According to PBEsol, GaGeSbTe₄ in I4̄m2, #119 has a lattice parameter a of 5.897 Å, a c of 11.46 Å, a theoretical density of 6.456 g cm⁻³ and a mean nearest-neighbour distance of 2.890 Å.
At the PBEsol level, CuS in P4₂/mmc, #131 shows a lattice parameter a of 3.423 Å, a c of 5.929 Å, a theoretical density of 4.570 g cm⁻³, a mean nearest-neighbour distance of 2.264 Å, a minimum first-shell distance around S of 2.264 Å and a longest S–X distance (X = first-shell neighbor) of 2.264 Å. In the lab, CuS (P63/mmc) shows a density of 4.6 g/cm³ (288 to 298 K).
According to PBEsol, TaNb5N6 in Pmm2 has a lattice parameter a of 2.932 Å, a unit-cell parameter b of 8.568 Å, a c of 5.067 Å, a theoretical density of 9.517 g cm⁻³, a mean nearest-neighbour distance of 2.210 Å and a minimum first-shell distance around Ta of 2.204 Å.
At the PBE level, a 2D sheet of NbWTe₄ shows a lattice parameter a of 3.604 Å, a unit-cell parameter b of 6.246 Å, a mean nearest-neighbour distance of 2.757 Å, a thickness between the outermost atoms of 3.835 Å, a minimum first-shell distance around Te of 2.736 Å and a longest Te–X distance (X = first-shell neighbor) of 2.829 Å.
According to PBE, a 2D sheet of GaTe has a lattice parameter a of 4.132 Å, a mean nearest-neighbour distance of 2.587 Å, a thickness between the outermost atoms of 5.019 Å, a minimum first-shell distance around Ga of 2.470 Å and a longest Ga–X distance (X = first-shell neighbor) of 2.705 Å.
At the PBE level, Ba₂InNbO₆ in P4/mmm, #123 shows a lattice parameter a of 4.170 Å, a c of 8.523 Å, a theoretical density of 6.481 g cm⁻³, a mean nearest-neighbour distance of 2.200 Å, a minimum first-shell distance around In of 2.085 Å and a longest In–X distance (X = first-shell neighbor) of 2.321 Å.
At the PBE+D3(BJ) level, TaWSe4 in P-6m2 (+1.5% biaxial strain in the (0001) plane) shows a lattice parameter a of 3.413 Å, a c of 12.43 Å, a theoretical density of 9.012 g cm⁻³, a mean nearest-neighbour distance of 2.576 Å, a minimum first-shell distance around Ta of 2.592 Å and a longest Ta–X distance (X = first-shell neighbor) of 2.592 Å. Measurements on unstrained W0.50Ta0.50Se2 (alloy, CdCl2 type, R-3m) find a density of 8.999 g/cm³ (powder, X-ray density).
According to PBE, Cs₆OCl₄ in R3̄c, #167 (+2% (0001) biaxial strain) has a lattice parameter a of 13.85 Å, a c of 16.77 Å, a theoretical density of 3.416 g cm⁻³, a mean nearest-neighbour distance of 3.144 Å, a minimum first-shell distance around Cl of 3.467 Å and a longest Cl–X distance (X = first-shell neighbor) of 3.958 Å. When unstrained Cs6OCl4 (R-3c) is measured, a = 13.247, c = 16.58 Å (diffraction).
According to PBE+D3(BJ), MoSTe in P63mc has a lattice parameter a of 3.313 Å, a c of 12.73 Å, a theoretical density of 7.014 g cm⁻³ and a mean nearest-neighbour distance of 2.513 Å.
At the PBEsol level, corundum-type Cr₂O₃ (-0.5% (112̄0) biaxial strain) shows a lattice parameter a of 4.836 Å, a c of 13.67 Å, a theoretical density of 5.443 g cm⁻³, a mean nearest-neighbour distance of 1.934 Å, a minimum first-shell distance around O of 1.933 Å and a longest O–X distance (X = first-shell neighbor) of 1.998 Å. In experiments on unstrained Cr2O3 (R-3c), a = 4.961, c = 13.599 Å. In experiments on unstrained Cr2O3 (eskolaite, R-3c), the density is 5.21 g/cm³ (298 K).
According to rev-vdW-DF2, SnBeSSe in P6̄m2, #187 (under 4 GPa) has a lattice parameter a of 3.522 Å, a c of 16.61 Å, a theoretical density of 4.446 g cm⁻³, a mean nearest-neighbour distance of 2.343 Å and a mean Be-site bond distance (CN = 3) of 2.034 Å.
According to PBEsol, Ag₂CuSn in Pm, #6 (+2.4% (001) biaxial strain) has a lattice parameter a of 5.166 Å, a unit-cell parameter b of 4.692 Å, a c of 5.650 Å, a theoretical density of 9.658 g cm⁻³, a mean nearest-neighbour distance of 2.753 Å and a minimum first-shell distance around Cu of 2.712 Å.
According to PBE+U, Eu3Ru2Ge3 in Cmcm has a lattice parameter a of 4.451 Å, a unit-cell parameter b of 11.29 Å and a c of 14.54 Å.
According to PBE, Co₂NiIn in I4/mmm, #139 (-1.2% (001) biaxial strain) has a lattice parameter a of 3.658 Å, a c of 7.820 Å, a theoretical density of 9.246 g cm⁻³, a mean nearest-neighbour distance of 2.587 Å, a minimum first-shell distance around Ni of 2.587 Å and a longest Ni–X distance (X = first-shell neighbor) of 2.677 Å.
According to r2SCAN, BaSrZr₂O₆ in Cmcm, #63 has a lattice parameter a of 8.302 Å, a unit-cell parameter b of 8.366 Å, a c of 8.310 Å, a theoretical density of 5.793 g cm⁻³, a mean nearest-neighbour distance of 2.225 Å and a minimum first-shell distance around O of 2.096 Å.
At the PBEsol level, Ba₄Ti₂PtO₁₀ in Cmce, #64 (+3% strain applied along the [010] axis) shows a lattice parameter a of 5.702 Å, a unit-cell parameter b of 13.66 Å, a c of 12.90 Å, a theoretical density of 6.611 g cm⁻³, a mean nearest-neighbour distance of 2.116 Å and a minimum first-shell distance around O of 1.787 Å. In experiments on Ba4Ti2PtO10 (Cmce), a = 5.77, b = 13.33, c = 13.09 Å (on the paper's own axes).
At the PBE level, In3Al3PAs5 in P3m1 shows a lattice parameter a of 4.174 Å, a c of 20.61 Å, a theoretical density of 4.437 g cm⁻³ and a mean nearest-neighbour distance of 2.507 Å.
At the PBEsol level, ZnAl₂SnN₄ in Pm, #6 shows a lattice parameter a of 5.279 Å, a unit-cell parameter b of 3.238 Å, a c of 5.580 Å, a theoretical density of 5.119 g cm⁻³, a mean nearest-neighbour distance of 1.923 Å and a lattice angle β of the conventional cell of 90.01 deg.
At the PBE level, CaMn₂PAs in P3m1, #156 (under 2 GPa) shows a lattice parameter a of 4.035 Å, a c of 6.778 Å, a theoretical density of 4.445 g cm⁻³, a mean nearest-neighbour distance of 2.478 Å and a volumetric change of -3.392 %.
At the r2SCAN level, Ba3MgNb2O9 in P-3m1 (at 2.5 GPa) shows a lattice parameter a of 5.750 Å, a c of 7.056 Å, a theoretical density of 6.297 g cm⁻³, a mean nearest-neighbour distance of 2.156 Å, a minimum first-shell distance around O of 1.921 Å and a longest O–X distance (X = first-shell neighbor) of 2.098 Å. As measured, Ba3MgNb2O9 (1:2 ordered hexagonal perovskite, P-3m1) at ambient pressure has a density of 6.236 g/cm³ (theoretical density from lattice parameters). As measured, Ba3MgNb2O9 (hexagonal perovskite, P-3m1) at ambient pressure has a = 5.77, c = 7.08 Å (ceramic, X-ray diffraction).
According to PBE+U, BaEu₂Rh₄Ge₁₆ in I4/mmm, #139 has a lattice parameter a of 6.592 Å and a c of 22.05 Å.
At the PBE level, Pb₂MgF₆ in P3̄m1, #164 shows a lattice parameter a of 4.106 Å, a c of 9.654 Å, a theoretical density of 6.510 g cm⁻³ and a mean nearest-neighbour distance of 2.299 Å.
According to PBE, AgFeC₂O₆ in R3̄, #148 (-1% strain applied along the [0001] axis) (remark: not the ground state) has a lattice parameter a of 4.852 Å, a c of 16.50 Å, a theoretical density of 4.202 g cm⁻³, a mean nearest-neighbour distance of 1.490 Å, a minimum first-shell distance around Fe of 2.049 Å and a longest Fe–X distance (X = first-shell neighbor) of 2.049 Å.
At the PBEsol level, In₃NAsSb in P3m1, #156 (under 0.5 GPa) shows a lattice parameter a of 4.092 Å, a c of 20.83 Å, a theoretical density of 6.105 g cm⁻³, a mean nearest-neighbour distance of 2.441 Å, a minimum first-shell distance around As of 2.560 Å and a longest As–X distance (X = first-shell neighbor) of 2.603 Å.
At the PBEsol level, Si2As3PO14 in P1 (+1% biaxial strain in the (001) plane) shows a lattice parameter a of 4.539 Å, a unit-cell parameter b of 6.557 Å, a c of 7.338 Å, a theoretical density of 4.213 g cm⁻³, a mean nearest-neighbour distance of 1.662 Å and a minimum first-shell distance around Si of 1.768 Å.
According to r2SCAN, B27 TiSi (+1.6% strain applied along the [010] axis) has a lattice parameter a of 6.467 Å, a unit-cell parameter b of 3.692 Å, a c of 4.981 Å, a theoretical density of 4.243 g cm⁻³, a mean nearest-neighbour distance of 2.486 Å and a minimum first-shell distance around Si of 2.406 Å. Experimentally, TiSi (Pnma) has a = 6.55, b = 3.64, c = 4.99 Å (published cell of synthetic TiSi, on the paper's own axes). Experimentally, unstrained TiSi (Pnma) has a density of 4.21 g/cm³ (X-ray).
According to PBE+U, KVO3 in Pbcm has a lattice parameter a of 5.392 Å, a unit-cell parameter b of 10.89 Å and a c of 5.782 Å. In the lab, it shows a = 5.176, b = 10.794, c = 5.68 Å (diffraction, on the paper's own axes).
According to PBE+D3(BJ), InSbSeTe₂ in R3m, #160 has a lattice parameter a of 4.185 Å, a c of 28.60 Å, a theoretical density of 6.553 g cm⁻³, a mean nearest-neighbour distance of 2.901 Å, a minimum first-shell distance around In of 2.752 Å and a longest In–X distance (X = first-shell neighbor) of 3.069 Å.
At the PBE level, Ba2Sr2MoRuO8 in Amm2 shows a lattice parameter a of 5.594 Å, a unit-cell parameter b of 5.598 Å, a c of 13.28 Å, a theoretical density of 6.187 g cm⁻³, a mean nearest-neighbour distance of 2.175 Å and a minimum first-shell distance around Mo of 1.931 Å.
According to PBE, cubic BaTiO3 in Pm-3m (-1% biaxial strain in the (111) plane) has a lattice parameter a of 4.010 Å, a theoretical density of 6.007 g cm⁻³, a mean nearest-neighbour distance of 2.168 Å, a minimum first-shell distance around Ti of 2.005 Å, a longest Ti–X distance (X = first-shell neighbor) of 2.005 Å and an out-of-plane strain normal to (111) of 0.530 %. Measurements on unstrained BaTiO3 (cubic perovskite, Pm-3m) find a = 4.009 Å (above the Curie point). Measurements on unstrained BaTiO3 (cubic, Pm-3m) find a density of 6.02 g/cm³.
At the PBEsol level, PbO in P63/mmc (remark: doubtful) shows a lattice parameter a of 3.546 Å.
According to PBE, Ni2In-type Mn₂Sn (-0.5% strain applied along the [11̄00] axis) has a lattice parameter a of 4.482 Å, a c of 5.474 Å, a theoretical density of 7.942 g cm⁻³, a mean nearest-neighbour distance of 2.639 Å, a minimum first-shell distance around Mn of 2.591 Å and a longest Mn–X distance (X = first-shell neighbor) of 2.940 Å. When unstrained Mn2Sn (filled NiAs (B8) type, P63/mmc) is measured, a = 4.385, c = 5.504 Å (Mn-saturated at 475 C, X-ray diffraction).